Calculated properties

CsMgI3 in P63/mmc, (20-21) surface
functional: r2SCAN+rVV10
E_surf: 0.2 J m⁻²

tetragonal CdCsAs in P4/nmm, #129
functional: r2SCAN+rVV10
elastic shear modulus: 16 GPa
tensile modulus: 39 GPa

orthorhombic Rh2Ni3La in Cmmm, #65
functional: the RPA on formation and cohesion (on r2SCAN's orbitals)
ACFDT-RPA formation energy: -0.299 eV per atom

orthorhombic Fe4Zr3Ge4 in Immm, #71
functional: r2SCAN
elastic shear modulus: 74 GPa
tensile modulus: 189 GPa

NbFe4Au in F-43m
functional: r2SCAN
largest site-resolved magnetic moment: 2.61 μ_B
magnetization: 1.24 T
magnitude of the spin polarization at the Fermi level: 52 %

tetragonal GaAg2BSe4 in I-4, #82
functional: r2SCAN+rVV10
net magnetic moment μ: 0.0 μ_B/atom

triclinic CuCoLa3(121) surface in P-1, #2, no spin
functional: r2SCAN
E_surf: 0.8 J m⁻²

cubic AlLiNa2H6 in Fm-3m, #225
functional: r2SCAN
V/N: 10 Å³ per atom

Sr2SiO3Cl2 in I4/m
functional: HSE06
theoretical Eg: 6.7 eV

B20 ruthenium monosilicide
functional: HSE06
theoretical direct band gap: 0.83 eV
density ρ: 8.35 g/cm3
energy above the convex hull of competing phases: -105 meV per atom
experiment: band gap = 0.26 eV (electrical transport), density = 8.3 g/cm³ (cubic, T^4)

cubic AuPtTi6 in Pm-3, #200
functional: r2SCAN
density ρ: 8.71 g/cm3
energy above the convex hull of competing phases: 2 meV per atom
cohesive energy (E_coh): 5.19 eV per atom
total DOS at the Fermi energy: 0.74 per eV per atom

orthorhombic Ir3Ba4O10 in Cmce, #64
functional: r2SCAN
remark: the magnetic order is undecided
net magnetic moment μ: 0.1 μ_B/atom

tetragonal Bi2RhCa(101) surface in P4/nmm, #129
functional: r2SCAN
E_surf: 0.5 J m⁻²

triclinic Cu5Bi2B4O14 in P-1, #2
functional: r2SCAN+U
elastic shear modulus: 34 GPa
tensile modulus: 88 GPa

tetragonal Ga5Mn2Ti in I4/mmm, #139
functional: PBEsol+DMFT at 600 K with a fixed double counting
relative DMFT spectral weight of the magnetic ions at the poorer gap edge (taken as 0 for no gap or a gap set by a wide band): 0.00 %
DMFT lasting moment m averaged over the Mn sites: 2.71 μ_B

tetragonal Pt9Mn2Ta in P4/mmm, #123
functional: r2SCAN
bulk modulus B0: 242 GPa

tetragonal SnBeSb2 in I-42d, #122
functional: r2SCAN+rVV10
elastic shear modulus: 35 GPa
tensile modulus: 86 GPa

Zn2TeO5 in Cmcm
functional: r2SCAN
net magnetic moment μ: 0.0 μ_B/atom

orthorhombic lead scandium antimonate in Imm2, #44
functional: AFQMC on cohesion (with the RPA's size correction)
atomisation energy per atom calculated with AFQMC: 5.043 eV per atom
correlation share of E_coh: 48 %

Ni6AlGe in P4/mmm, double counting: following, bands: r2scan, kelvin: 600
functional: r2SCAN+DMFT at 600 K, paramagnetic
PM-state E_gap (DMFT): 0.0 eV

CoNbTe2 in P21/c
functional: r2SCAN+rVV10
FM stabilisation energy with both spin configurations on a common structure: -9.9 meV per magnetic atom
change in ferromagnetic stabilization energy per 1% increase in volume: 0.00 meV per magnetic atom
moment magnitude with parallel spin alignment relative to that with antiparallel alignment: 0.92
relative volume difference between parallel and antiparallel spin alignments (parallel minus antiparallel): 0.00 %

orthorhombic Sc3P2 in Pnma, #62
functional: r2SCAN
elastic shear modulus: 63 GPa
tensile modulus: 156 GPa

tetragonal Zn4Rh in I4/m, #87
functional: r2SCAN
bulk modulus B0: 133 GPa

Y2MgO in R-3m
functional: r2SCAN
density ρ: 4.22 g/cm3
energy above the convex hull of competing phases: 180 meV per atom
cohesive energy (E_coh): 4.69 eV per atom
total DOS at the Fermi energy: 0.41 per eV per atom